Simulation summary

Crystal & Symmetry & Case & Method & Remark & Result & experiment \\
\hline
AsMn2SbO6 & R3m & +3% biaxial strain in the (0001) plane, other dimensions held & PET-OMat-S (machine-learned potential) & - & strain energy 15.84 meV atom⁻¹; mean in-plane normal stress in the tension-positive convention 5.726 GPa & - \\
trigonal ordered InSe0.75S0.25 & P3m1 & - & PBE+D3(BJ) & - & V/N 28.7 Å³ per atom & - \\
delta-NbN & - & - & GGA-PBEsol & without LO-TO splitting & highest phonon wavenumber at q = 0 (without LO–TO splitting) 410 cm-1 & - \\
zinc-blende GaAs & F-43m & -1.2% biaxial strain in the (110) plane & GGA-PBE & - & calculated density 5.150 g cm⁻³; nearest-neighbor distance averaged over all atoms 2.467 Å; shortest As–neighbor distance in the first coordination shell 2.467 Å; longest As bond length in the first coordination shell 2.482 Å; perpendicular strain ε_⊥ along the (110) normal 0.652 % & unstrained GaAs (cubic, F-43m): density = 5.32 g/cm³ (298 K) \\
tetragonal ordered Zr0.5Ti0.5Cu & P4mm & +1% biaxial strain in the (001) plane, other dimensions held & GGA-PBEsol & doubtful & density of electronic states g(E) within roughly 0.4 eV on either side of the Fermi level 1.116 states/eV per atom; maximum atom-resolved spin moment 0.741 μ_B & - \\
rhombohedral KCuBrI & R3m & at 1.5 GPa & MACE-MPA-0 (machine-learned potential) & - & V/N 29.2 Å³ per atom & - \\
orthorhombic FeCoPdNi & Pmmm & - & EAM (force field) & - & VRH shear modulus G 52.63 GPa; polycrystalline Young's modulus (Hill) 141.9 GPa; Poisson's ratio from the Hill-averaged bulk and shear moduli 0.348; aggregate compressional wave velocity V_P 4.888 km s⁻¹; shear sound speed (polycrystalline) 2.361 km s⁻¹; Debye temperature from elastic wave velocities 342.2 K & - \\
trigonal ScI3 & P-31m & - & PET-OMat-S+D3(BJ) (machine-learned potential) & - & V/N 37.2 Å³ per atom & - \\
cubic CsSnBr3 & - & - & LAK & - & V/N 40.6 Å³ per atom & - \\
WMo3S6Se2 & Cm & +4.5% biaxial strain in the (100) plane, other dimensions held & r²SCAN+D3(BJ) & doubtful: the gap is so narrow that the bands may be inverted & harmonic mean of the directional hole effective masses 0.665 m0 & - \\
hexagonal NaO & P-62m & -0.8% biaxial strain in the (11-20) plane & GGA-PBE & - & V/N 12.7 Å³ per atom & unstrained NaO (P-62m): volume = 12.48 Å³/atom (diffraction) \\
CdSn3O4 & P4mm & - & r²SCAN+rVV10 & doubtful: the gap is so narrow that the bands may be crossed or inverted & theoretical band gap E_g 0.12 eV & - \\